optPBE-vdW run on Au₂ScBO₄ (No. 82) finished: ΔHf = -1.69 eV per atom
OFR2 run on ordered Zn₀.₅Cd₀.₅Se₀.₂₅S₀.₇₅ (No. 1) finished: volume = 21.9 Å³/atom
DFT (PBEsol) run on Ta₃Nb₄ (No. 139), +1.5% biaxial strain parallel to (110) (remark: without LO-TO splitting) finished: ω_max(Γ) = 202 1/cm
r2SCAN+D3(BJ)+SOC run on Mo2C (Pnnm), on the lattice of Nb2C finished: average DOS within approximately ±0.2 eV of the Fermi level = 0.612 states/eV per atom
HSE06 hybrid DFT run on BiSbIn₂O₆ (No. 31), uniaxially strained by -1% along [001] finished: theoretical direct gap Eg,dir = 3.239 eV
HSE06 hybrid DFT run on A15 Mo₃Pt (No. 223) (remark: doubtful: it includes the strain energy of another functional's geometry) finished: ΔHf = -0.06 eV per atom
PET-OMat-S (machine-learned potential) run on HfNi₆Sn (No. 123) finished: elastic constant C44 = 107.5 GPa, Voigt-Reuss-Hill Poisson ratio ν_VRH = 0.293, longitudinal acoustic velocity (polycrystalline average) = 5.290 km/s, vt (polycrystal) = 2.860 km/s, Debye temperature from elastic wave velocities = 405.4 K
DFT-LDA run on Mo₂Al (No. 63) finished: average DOS within approximately ±0.2 eV of the Fermi level = 0.541 states/eV per atom
MACE-MPA-0 (machine-learned potential) run on ordered W₀.₅Mo₀.₅O₃ (No. 160), at 4 GPa (remark: without LO-TO splitting) finished: ω_max(Γ) = 1044 1/cm
PET-OMat-S (machine-learned potential) run on ZrAg₂In (No. 10) finished: bulk elastic modulus = 80 GPa
HSE06 hybrid DFT run on Sr₃SSe₂ (No. 164), uniaxially strained by -0.5% along [11̄00] finished: volume = 29.6 Å³/atom
HSE06 hybrid DFT run on ReFePd (P3m1) (remark: not the ground state; doubtful) finished: ΔHf = 0.76 eV per atom
mBEEF run on PdAuSn4 (P4/mmm) finished: ΔHf = -0.34 eV per atom
HSE06+BSE run on Li₂ZrCl₆ (No. 148) finished: exciton binding energy (lowest direct state) = 1.901 eV, excitation energy of the lowest-lying bright excitonic state = 3.392 eV, refractive index at 589 nm including excitonic effects = 1.946
SOGGA11-X run on K₃PS₄ (No. 217) finished: theoretical VBM–CBM gap = 5.83 eV
r2SCAN meta-GGA run on Ba₂GeSe₄ (No. 40), -1.6% biaxial strain parallel to (001) (remark: without LO-TO splitting) finished: ω_max(Γ) = 280 1/cm
PET-OMat-S+D3(BJ) (machine-learned potential) run on RbMg₃ZnPAs₂ (No. 25) finished: bulk elastic modulus = 35 GPa
r2SCAN meta-GGA run on hcp Ru, uniaxially strained by -1.5% along [112̄0] finished: volume = 13.4 Å³/atom [experiment: unstrained Ru (P63/mmc): volume 13.55 Å³/atom (diffraction)]
DFT (PBEsol) run on K3AuO (Pm-3m) finished: volume = 28.2 Å³/atom [experiment: volume 28.78 Å³/atom (diffraction)]
AM05 run on ZrCr₂Mn (No. 216), at the lattice parameters of TiCr₂Mn finished: average DOS within approximately ±0.2 eV of the Fermi level = 0.617 states/eV per atom, average electron speed at the Fermi level = 4.289 10⁵ m/s, maximum local spin moment = 0.000 μB
HSE06 hybrid DFT run on FeTaO₄ (No. 119) finished: volume = 12.3 Å³/atom
LAK run on ordered InP₀.₅As₀.₂₅Sb₀.₂₅ (No. 82) (remark: doubtful: it includes the strain energy of another functional's geometry) finished: ΔHf = -0.39 eV per atom
PBEsol+D3(BJ) run on Cu₂In (No. 15), +1.2% biaxial strain parallel to (010) finished: average DOS within approximately ±0.2 eV of the Fermi level = 0.283 states/eV per atom
HSE06 hybrid DFT run on Ca₂PdO₄ (No. 65) finished: theoretical VBM–CBM gap = 2.90 eV
MACE-MPA-0 (machine-learned potential) run on ordered Pb₂HgSe₂.₅Te₀.₅ (No. 164) finished: lowest optical phonon frequency at Γ (imaginary shown as negative) = -39.86 1/cm
r2SCAN meta-GGA run on TaWMo₃ (No. 107) finished: bulk resistivity at room temperature = 4.6 μΩ-cm
HSE06 hybrid DFT run on ZnAl2O4 spinel (Fd-3m), -2.25% uniaxial strain along [111] finished: theoretical direct gap Eg,dir = 5.931 eV
rev-vdW-DF2 run on Nb₃MoS₈ (No. 160) (remark: doubtful: it includes the strain energy of another functional's geometry) finished: ΔHf = -1.18 eV per atom
DFT-LDA run on CrAl (Pm-3m) (remark: not the ground state) finished: volume = 13.0 Å³/atom
r2SCAN+D3(BJ) run on Na₂CdSiSe₄ (No. 121) (remark: doubtful) finished: electron band mass = 0.43 m_0
DFT (PBEsol) run on LiO (No. 187), at 4 GPa finished: volume = 7.8 Å³/atom [experiment: LiO (P63/mmc) at ambient pressure: volume 8.47 Å³/atom (diffraction)]
HISS run on TiRh₅ (No. 65) finished: volume = 13.6 Å³/atom